monoclinic Hf2P5Ti2 (C2/m, monoclinic) was studied in DFT-HSE06, where its theoretical E_gap equals 0.0 eV.
orthorhombic AsB2Ga4P4Sb (C222, orthorhombic) was studied in MACE-MPA-0 (machine-learned potential), where its ΔH_f equals -0.1 eV per atom.
The (1 0 1) facet of tetragonal Ag4Ca5Pd (P4/mmm, tetragonal) (7.1 Å thick layer) was studied in r2SCAN+D3(BJ) (remark: doubtful: it includes the strain energy of another functional's geometry), where its surface energy γ equals 0.9 J m⁻².
Within DFT-HSE06, the (10-10) facet of trigonal Cu2NiZn3 (P-3m1, trigonal) (10.6 Å thick layer) (remark: doubtful: it includes the strain energy of another functional's geometry) is found to have a surface energy γ of 1.5 J m⁻².
Within DFT-HSE06, the (100) surface of HfAgZn (P4/nmm) (7.8 Å film) is found to have a density of states N(E) averaged over approximately E_F ± 0.2 eV of 0.562 states/eV per atom.
Within DFT (LDA), the (0 0 1) facet of monoclinic AgAu2Cu2Pd2 (C2/m, monoclinic) (17.7 Å thick layer) is found to have a WF of 5.2 eV.
Within r2SCAN+D3(BJ)-ATM, hexagonal CMoNbRu (P-6m2, hexagonal) is found to have a density of states N(E) averaged over approximately E_F ± 0.2 eV of 0.575 states/eV per atom.
Within DFT-r2SCAN, Ti substituting for Pb in rock-salt PbTe (Fm-3m) (1 in 16) is found to have a total magnetization of the cell of 2 μ_B and a maximum local spin moment of 1.818 μ_B.
Within MS2, a bismuth atom occupying a scandium lattice site (next to 1 C, 1 N and 4 O) in tetragonal CNO2Sc4 (I4/mmm, tetragonal) (1-in-16 replacement) is found to have a density of states N(E) averaged over approximately E_F ± 0.4 eV of 0.231 states/eV per atom.
CuGaGe (F-43m) was studied in PET-MAD-S 1.6 (machine-learned potential), where its lowest optical phonon frequency at Γ (imaginary shown as negative) equals 144.8 cm-1.
The (110) surface of ZnPo (F-43m) (20.0 Å film) was studied in mBEEF, where its electron affinity χ equals 4.5 eV.
The (1 1 0) facet of orthorhombic C2Ge3 (Imm2, orthorhombic) (4.9 Å thick layer) was studied in DFT-HSE06 (remark: doubtful: it includes the strain energy of another functional's geometry), where its surface energy γ equals 1.7 J m⁻².
Within DFT-PBEsol, the (0 0 1) facet of orthorhombic BiInS3 (Pnma, orthorhombic) (13.0 Å thick layer) is found to have an ionization potential of 5.9 eV.
Within DFT-HSE06, the (1 0 0) facet of tetragonal Pt2ScSi2 (P4/nmm, tetragonal) (5.8 Å thick layer) is found to have a WF of 4.6 eV.
A neutral Se-on-Mo antisite (site 1 of 2) in a sheet of WMo2Se6 (27-atom cell) was studied in LAK, where its ionization potential equals 4.9 eV.
The (10-10) surface of Cs2SnCl6 (P-3m1) (12.5 Å film) was studied in DFT-HSE06, where its average nearest-neighbor distance equals 2.695 Å, its vertical distance between the film's topmost and bottommost nuclei equals 10.32 Å and its shortest interatomic contact equals 2.423 Å.
Br substituting for Cl in La5Sn3Cl (P63/mcm) (1 in 4) was studied in DFT-r2SCAN, where its length of lattice vector a equals 9.680 Å, its cell length c equals 6.971 Å, its doped-site bond distance d_avg, averaged over the 8 nearest neighbours equals 3.219 Å and its atomic volume change ΔΩ/Ω_0 equals 0.558 %.
A niobium atom occupying a tantalum lattice site (site 1 of 2) in hexagonal AlB10Ta4 (P6/mmm, hexagonal) (Nb doping level: 8.33%) was studied in HSEsol+SOC, where its density of states N(E) averaged over approximately E_F ± 0.4 eV equals 0.209 states/eV per atom.
The (0 1 0) facet of monoclinic Hf2N4NbV (Cm, monoclinic) (6.2 Å thick layer) was studied in rMS-RPBEl, where its density of states N(E) averaged over approximately E_F ± 0.2 eV equals 0.385 states/eV per atom.
The (1 0 1) facet of alpha-tellurium dioxide (P41212, tetragonal) (4.1 Å thick layer) was studied in TM, where its ionization potential equals 5.8 eV.
In experiments on WO3 (P4/nmm), a = 5.303, c = 3.935 Å (diffraction). tetragonal tungsten(VI) oxide (P4/nmm, tetragonal) was studied in DFT-PBEsol, where its length of lattice vector a equals 5.315 Å and its cell length c equals 3.932 Å.
V substituting for Sc in AlB2-type ScB2 (P6/mmm) (1 in 8) was studied in PET-OMat-S (machine-learned potential), where its ΔE_sub equals 0.1 eV.
YAgPb2S4 (P2/m) was studied in DFT-r2SCAN, where its ΔH_f equals -1.1 eV per atom.
The (1 1 0) facet of tetragonal CuHf3 (P4/mmm, tetragonal) (11.0 Å thick layer) was studied in rVV10, where its density of states N(E) averaged over approximately E_F ± 0.2 eV equals 1.235 states/eV per atom.